crystal  symmetry  case  theory  computed smallest direct gap [eV]  measured
α-cristobalite-like CO2  P41212  at 4 GPa  PBE0@PBE  9.985  -
alpha-AlF3  R-3c  -  PBE+D3(BJ)  7.818  band gap = 11.0 eV (approximate value)
tetragonal Ti2PbCaO6  P4mm, No. 99  at 10 GPa  HSE06  3.876  -
Cs2SiF6  Fm-3m  -  HSE06  9.425  -
beta-silicon nitride  P63/m, No. 176  sheared by +2.25% between the [11-20] and [1-100] axes  HSE06@PBE  5.956  unstrained Si3N4 (c (cubic), Fd-3m): band gap = 4.8 eV
FeSi-type ruthenium monosilicide  -  +0.75% uniaxial deformation along [001]  PBE  0.307  unstrained RuSi (P213): band gap = 0.26 eV (electrical transport)
ZnN2O6  Pa-3  +3% uniaxial strain along [111], other dimensions held  PBEsol  3.401  -
tetragonal Cd2SeTe  P-4m2, No. 115  -  SCAN  0.752  -
tetragonal PbLa2S4  I-42d, No. 122  (110) plane strained biaxially by -0.8%  PBE0@PBE  4.069  -
cubic BiPb2AlO6  Fm-3m, No. 225  -  HSEsol  1.070  -
LaNbO4  P-4m2  on the lattice of YNbO4  r2SCAN  1.748  unstrained LaNbO4 (monoclinic fergusonite, C2/c): band gap = 4.35 eV (powder, UV-vis diffuse reflectance)
monoclinic ZrHfS2Se2  Cm, No. 8  +1.5% uniaxial deformation along [001]  HSE06  1.177  -